First-principles data

ScBi2SbTe6 in R3m | r2SCAN+rVV10 | theoretical direct band gap: 0.629 eV
SbSeI in #62, (100) plane strained biaxially by +2.4% | HSE06@PBE | theoretical direct band gap: 1.964 eV
HfSiC2 in Pmm2 | PBEsol | atomic volume: 12.3 Å^3/atom
Ta in Im-3m, +1.5% biaxial strain in the (110) plane | TPSS | atomic volume: 18.2 Å^3/atom; vs experiment: unstrained Ta (Im-3m): volume 18.06 Å³/atom (diffraction)
LiPO3 in #167 | HSE06@PBE | theoretical direct band gap: 6.249 eV
Er2Fe3Ge5 in #72 | PBE | atomic volume: 16.1 Å^3/atom
LuAlSe3 in #12 | RPBE | theoretical band gap: 1.36 eV
HfZrGe2O8 in #21 | SevenNet-0+D3(BJ) (machine-learned potential) | atomic volume: 12.6 Å^3/atom
PbSi5N8 in #6 | MACE-MPA-0 (machine-learned potential) | min. optical phonon freq. at Γ (imag. as negative): 52.04 cm-1
WMoS4 in R3m, +3% uniaxial strain along [11-20] | vdW-DF-C09 | CBM effective mass: 0.65 m₀
PdNiSi in P3m1, +1.5% uniaxial strain along [1-100] | PBEsol | lattice constant a: 3.983 angstrom | lattice parameter c: 5.561 angstrom | D_calc: 8.490 g/cm^3 | avg. NN distance r_NN: 2.349 angstrom | shortest Ni nearest-neighbour distance: 2.232 angstrom | longest Ni–X distance (X = first-shell neighbor): 2.926 angstrom
YInAl2N4 in #123 | PBEsol | theoretical band gap: 0.90 eV